r²SCAN+rVV10 predicts that K2MgBeP2 in Ibam has a theoretical smallest direct gap of 2.06 eV.

HSE predicts that C7H6BrCl in Pna21 has a theoretical smallest direct gap of 4.56 eV and a bandgap calculated with spin–orbit coupling (SOC) of 4.50 eV.

HSE predicts that triclinic BaFeS2O8 in P-1, No. 2 has a theoretical smallest direct gap of 4.23 eV.

HSE predicts that monoclinic V2OF5 in Pc, No. 7 has a theoretical smallest direct gap of 2.84 eV.

HSE gives monoclinic C20H14F2 in P2_1/c, No. 14 a theoretical smallest direct gap of 3.16 eV and a bandgap calculated with spin–orbit coupling (SOC) of 3.12 eV.

HSE gives rhombohedral InCsBrCl in R3m, No. 160 a theoretical smallest direct gap of 3.60 eV and a bandgap calculated with spin–orbit coupling (SOC) of 3.45 eV.

HSE gives orthorhombic NpBaS3 in Pnma, No. 62 a theoretical smallest direct gap of 2.11 eV.

HSE predicts that Ba4Mg3H14 in P-62m has a theoretical smallest direct gap of 4.15 eV and a bandgap calculated with spin–orbit coupling (SOC) of 3.63 eV.

HSE predicts that C3H5KN4O3S in P21/c has a theoretical smallest direct gap of 5.92 eV and a bandgap calculated with spin–orbit coupling (SOC) of 5.92 eV.

HSE gives PbFe3(P2O7)2 in P21/c a theoretical smallest direct gap of 3.90 eV and a bandgap calculated with spin–orbit coupling (SOC) of 3.35 eV.

HSE predicts that Rb2La2NpS6 in C2/m has a theoretical smallest direct gap of 2.81 eV.

HSE gives orthorhombic ScOF in Pnma, No. 62 a theoretical smallest direct gap of 7.06 eV and a bandgap calculated with spin–orbit coupling (SOC) of 6.92 eV.

HSE predicts that monoclinic Na6HCl5 in C2/m, No. 12 has a theoretical smallest direct gap of 6.07 eV and a bandgap calculated with spin–orbit coupling (SOC) of 5.87 eV.

HSE predicts that Ag2TeSe2S in Cc has a theoretical smallest direct gap of 1.29 eV, a bandgap calculated with spin–orbit coupling (SOC) of 1.25 eV and a theoretical SOC-corrected minimum direct gap of 1.25 eV.

HSE gives monoclinic C14H24Si2 in C2/m, No. 12 a theoretical smallest direct gap of 5.68 eV and a bandgap calculated with spin–orbit coupling (SOC) of 5.63 eV.

HSE gives monoclinic C10H10FN2O2V in C2/c, No. 15 a theoretical smallest direct gap of 4.90 eV and a bandgap calculated with spin–orbit coupling (SOC) of 4.87 eV.

HSE predicts that cubic YCa3As3 in P2_13, No. 198 has a theoretical smallest direct gap of 1.72 eV and a bandgap calculated with spin–orbit coupling (SOC) of 1.56 eV.

HSE gives NaCdAlCl6 in P312 a theoretical smallest direct gap of 5.74 eV and a bandgap calculated with spin–orbit coupling (SOC) of 5.62 eV.

HSE predicts that rocksalt KCl has a theoretical smallest direct gap of 6.60 eV and a bandgap calculated with spin–orbit coupling (SOC) of 6.56 eV. Experiment gives it a band gap of 8.7 eV (rock salt, mostly low-temperature values) and a band gap of 8.5 eV.

HSE gives triclinic NpCaLi2Cl8 in P-1, No. 2 a theoretical smallest direct gap of 3.56 eV.

HSE gives hexagonal Sb2Si3O9 in P6_3/m, No. 176 a theoretical smallest direct gap of 5.75 eV, a bandgap calculated with spin–orbit coupling (SOC) of 5.45 eV and a theoretical SOC-corrected minimum direct gap of 5.71 eV.

HSE predicts that BaBiF5 in C2/c has a theoretical smallest direct gap of 5.87 eV, a bandgap calculated with spin–orbit coupling (SOC) of 5.02 eV and a theoretical SOC-corrected minimum direct gap of 5.02 eV.

GW (G0W0 from r²SCAN) gives smirnite (Bi2O5Te) a theoretical smallest direct gap of 3.60 eV, a quasiparticle weight at the valence band maximum of 0.77, a Z factor at the conduction band edge of 0.81, a bandgap calculated with spin–orbit coupling (SOC) of 3.53 eV and a theoretical SOC-corrected minimum direct gap of 3.53 eV. Experimentally, it has a band gap of 3.21 eV.

r²SCAN+rVV10 gives triclinic C13H16Br2Zr in P-1, No. 2 a theoretical smallest direct gap of 2.21 eV.